DFT-PBEsol predicts that As4Li7V (C2/c, #15) has a ΔE_f of -0.6 eV per atom. DFT-r2SCAN predicts that AlInN3Sc (P3m1, #156) (P3m1 ordering, 25% unlike pairs) has a ΔE_f of -1.1 eV per atom. DFT-PBEsol predicts that PbSSeTe2Zn3 (Cm, #8) has a ΔE_f of -0.4 eV per atom. DFT (LDA) gives CrLa2O4 (I4/mmm, #139) (remark: doubtful: it includes the strain energy of another functional's geometry) a ΔE_f of -3.2 eV per atom. DFT (LDA) gives ordered Sn0.25Si0.75O2 (C2/m, #12) a ΔE_f of -2.8 eV per atom. PET-MAD-S 1.6 (machine-learned potential) predicts that Au2ClI (P3m1) has a ΔE_f of 0.0 eV per atom. revTPSS gives Fe2Ni3 (P-3m1) (remark: doubtful: it includes the strain energy of another functional's geometry) a ΔE_f of 0.0 eV per atom. RPBE gives Sn5S3Te2 (I4/mmm) (remark: doubtful: it includes the strain energy of another functional's geometry) a ΔE_f of -0.2 eV per atom. r2SCAN+SOC gives a sheet of ReSSe a ΔE_f of -0.3 eV per atom. revPBE gives ordered PbSe0.5Te0.5 (R-3m, #166) a ΔE_f of -0.5 eV per atom. PET-MAD-S 1.6 (machine-learned potential) predicts that CaCl3Hg (R3c, #161) has a ΔE_f of -1.7 eV per atom. revPBE predicts that Ge4S2SeTe (I-4m2, #119) (remark: doubtful: it includes the strain energy of another functional's geometry) has a ΔE_f of -0.1 eV per atom. DFT-PBE gives Ir4PtRuSi6 (I-42m, #121) (remark: doubtful: it includes the strain energy of another functional's geometry) a ΔE_f of -0.3 eV per atom. Experimentally, CaF2 (fluorite, Fm-3m) has a formation enthalpy of -1219.6 kJ/mol (298.15 K). DFT-PBEsol predicts that orthorhombic calcium fluoride has a ΔE_f of -3.9 eV per atom. MS2 gives LaO6Sc2Y (P4/mmm, #123) (remark: doubtful: it includes the strain energy of another functional's geometry) a ΔE_f of -3.4 eV per atom. DFT-PBEsol predicts that Zr2CN (R-3m) has a ΔE_f of -1.5 eV per atom. DFT-PBE predicts that Nb3O8Ti (Cmmm, #65) has a ΔE_f of -2.6 eV per atom. Experiment gives CsPbI3 (Pnma) a formation enthalpy of -538.9 kJ/mol (solution calorimetry in DMSO). LAK predicts that α-cesium lead iodide has a ΔE_f of -1.3 eV per atom. DFT-PBE gives CdSnS2 (R-3m) a ΔE_f of -0.5 eV per atom. DFT-r2SCAN gives ordered Nb0.8Ta0.2N (C2/m, #12) (remark: doubtful: it includes the strain energy of another functional's geometry) a ΔE_f of -1.1 eV per atom. DFT-PBEsol gives As2Ga5P2Sb (R3m, #160) a ΔE_f of -0.3 eV per atom. In experiments on PdS2 (Pbca), the formation enthalpy is -81 kJ/mol (298 K, thermochemical tables). MACE-MPA-0 (machine-learned potential) gives orthorhombic PdS2 (Pbca) (remark: doubtful: it includes the strain energy of another functional's geometry) a ΔE_f of -0.2 eV per atom. PET-OMat-S+D3(BJ) (machine-learned potential) gives C2GaV (P6_3mc, #186) a ΔE_f of 0.5 eV per atom. Measurements on K2SnBr6 (P21/c) find a formation enthalpy of -1214 kJ/mol (at 298 K, by solution calorimetry). DFT-r2SCAN gives potassium hexabromostannate (K2SnBr6) (P2_1/c, #14) a ΔE_f of -1.5 eV per atom.